La2Au2Ga (space group P4/mbm); r2SCAN meta-GGA; computed E_gap: 0.00 eV
CaAuBiSe3 (space group No. 11); HSE06 hybrid DFT; computed E_gap: 0.67 eV
SrNi3O4 (space group Pm-3n); r2SCAN meta-GGA; computed E_gap: 0.00 eV
IrNi5(010) (space group No. 38), 7.6 Å slab; HSE06 hybrid DFT; computed E_gap: 0.00 eV
SrLa4Ag5(110) (space group No. 123), 5.3 Å slab; HSE06 hybrid DFT; computed E_gap: 0.00 eV
CoNiZnGe(110) (space group No. 216), 8.1 Å slab; HSE12s; computed E_gap: 0.00 eV
Nb, film, in (001) orientation,, around 14 angstroms thick, outermost niobium swapped out for tantalum; HSE06 hybrid DFT; computed E_gap: 0.00 eV
Ca5Pd4Ag(110) (space group No. 123), 9.9 Å slab; HSE12s; computed E_gap: 0.00 eV
Au4In2SnSb(100) (space group No. 139), 8.4 Å slab; HSE06 hybrid DFT; computed E_gap: 0.00 eV
FrAgSnCl2F4 (space group No. 5); HSE06 hybrid DFT; computed E_gap: 4.37 eV
Cd2SiO4 (space group Fddd); HSE06 hybrid DFT; computed E_gap: 3.22 eV
Ta2VO6 (space group No. 8); GGA-PBEsol; computed E_gap: 0.00 eV
LaRhGe (space group I41md); HSE06 hybrid DFT; computed E_gap: 0.00 eV
Ca3Zn2Si4(010) (space group No. 12), 4.1 Å slab; HSE06 hybrid DFT; computed E_gap: 0.00 eV
SrAu4ZnIn, film, in (100) orientation,, around 7 angstroms thick, outermost gold swapped out for platinum; HISS; computed E_gap: 0.00 eV
NaH (space group Fm-3m), (001) surface, 9.6 Å film; r2SCAN meta-GGA; computed E_gap: 3.78 eV
Ti(11-20) (space group No. 166), 5.8 Å slab; HSE06 hybrid DFT; computed E_gap: 0.00 eV; vs measured: bulk Ti (P63/mmc): band gap 0 eV (a metal, no gap)
CoPS(100) (space group No. 31), 13.4 Å slab; HSE06 hybrid DFT; computed E_gap: 0.55 eV; vs measured: bulk CoPS (pyrite-type derivative, tetragonal): band gap 0.4 eV (298 K)
MgCu5(10-10) (space group No. 155), 6.5 Å slab; GGA-PBEsol; computed E_gap: 0.00 eV
Sc4Ge2N (space group No. 139); HSE03; computed E_gap: 0.00 eV
InP(100) (space group No. 136), 17.9 Å slab; r2SCAN+D3(BJ)-ATM; computed E_gap: 1.45 eV; vs measured: bulk InP (cubic (-43m), F-43m): band gap 1.35 eV
BaSF(100) (space group No. 12), 8.8 Å slab; HSE12s; computed E_gap: 2.75 eV; vs measured: bulk BaSF (C2/m): band gap 2.7 eV (optical reflectance)
CoPdAs6(110) (space group No. 12), 8.9 Å slab; SG4; computed E_gap: 0.00 eV
Ti2ZnN, film, in (10-10) orientation,, around 13 Å in thickness; optPBE-vdW; computed E_gap: 0.00 eV
Pb4GeTe5(11-20) (space group No. 166), 8.9 Å slab; HSE06 hybrid DFT; computed E_gap: 1.29 eV
Ca2MgTe3 (space group No. 71); GGA-PBEsol; computed E_gap: 1.57 eV
HfNbAg (space group No. 129); HSEsol+SOC; computed E_gap: 0.00 eV
Y2ZnSn(010) (space group No. 11), 6.3 Å slab; HSE06 hybrid DFT; computed E_gap: 0.00 eV
AgGa2Al3 (space group C2/m), (010) surface, 8.7 Å film; DFT-LDA; computed E_gap: 0.00 eV
PdNiSb(110) (space group No. 216), 6.2 Å slab; HSE06 hybrid DFT; computed E_gap: 0.00 eV
Al2Ga4SeS5 (space group Cm); HSE06+D3; computed E_gap: 2.40 eV
SnGeBi4Te8 (space group P2/m); r2SCAN+rVV10; computed E_gap: 0.70 eV